Calculated properties

Compound & Symmetry & System & Functional & Ionisation energy [eV] & experiment \\
\hline
MgZrO3 & R-3 & (11-20) surface, 10.7 Å film & HSE06 & 7.32 & - \\
tetragonal SrCu$_2$SiS$_4$(100) slab & I$\bar{4}$2m & 15.3 Å film & PBEsol & 4.78 & - \\
orthorhombic InAl$_2$As$_3$(110) slab & Cmc2$_1$ & 12.3 Å film & HSE12s & 5.70 & - \\
monoclinic C2S(001) slab & C2/c & 11.9 Å film & PBEsol & 6.61 & - \\
rhombohedral CrAlF$_6$(11$\bar{2}$0) slab & R$\bar{3}$ & 9.9 Å film & HSE06 & 10.13 & - \\
GaS & Pnnm & (100) surface, 10.4 Å film & AM05 & 5.48 & GaS (P63/mmc): ionisation energy 6.5 eV (ultraviolet photoemission in ultrahigh vacuum) \\
UCdO4 & Cmmm & (010) surface, 7.1 Å film & HSEsol & 7.88 & - \\
MgHgZnS3 & Imm2 & (010) surface, 8.0 Å film & r2SCAN & 5.99 & - \\
rhombohedral ScAgTe$_2$(11$\bar{2}$0) slab & R3m & 6.3 Å film & r2SCAN & 5.40 & - \\
rhombohedral CoI$_3$ & R$\bar{3}$ & 2D sheet, 2 layers & rVV10 & 5.56 & - \\
monoclinic ordered Hf$_{0.5}$Zr$_{0.5}$SeTe & Pm & 2D sheet, 4 layers & MVS & 5.36 & - \\
orthorhombic VAlF$_5$(001) slab & Immm & 3.8 Å film & HSE06 & 8.93 & - \\
Tl5Cl3Br2 & C2/m & (010) surface, 4.4 Å film & r2SCAN & 5.81 & - \\
ordered UO$_2$Br$_{0.5}$Cl$_{0.5}$ & - & 2D sheet & HSE06 & 7.52 & - \\
orthorhombic ZnInNO(010) slab & Pmc2$_1$ & 11.6 Å film & HSE06 & 6.03 & - \\
tetragonal Ca$_2$AsH(100) slab & P4/nmm & 8.7 Å film & r²SCAN+D3(BJ) & 3.05 & - \\
tetragonal zinc silicate(101) slab & I$\bar{4}$2m & 12.1 Å film & LDA & 7.38 & - \\
monoclinic YAgSnTe$_3$(001) slab & P2$_1$/m & 9.4 Å film & HISS+SOC & 5.63 & - \\
orthorhombic ordered In$_{0.8}$Ga$_{0.2}$As$_{0.8}$Sb$_{0.2}$(010) slab & Imm2 & 8.6 Å film & HSE06 & 5.00 & - \\
GaSe & - & S substituting for Se (site 1 of 3) in a sheet, 1 in 18 & HSE06 & 6.06 & - \\
monoclinic ordered MoS$_{0.5}$Te$_{1.5}$ & C2/m & 2D sheet, 2 layers & HSE06 & 4.69 & - \\
monoclinic ordered Mg$_{0.5}$Cd$_{0.5}$Se(010) slab & Cm & 10.6 Å film & r²SCAN+rVV10 & 6.25 & - \\
orthorhombic Ba$_2$Se$_3$(010) slab & Cmc2$_1$ & 13.2 Å film & HSE06 & 4.67 & - \\
rhombohedral ordered MgS$_{0.5}$Te$_{0.5}$(11$\bar{2}$0) slab & R3m & 8.5 Å film & PBEsol & 5.75 & - \\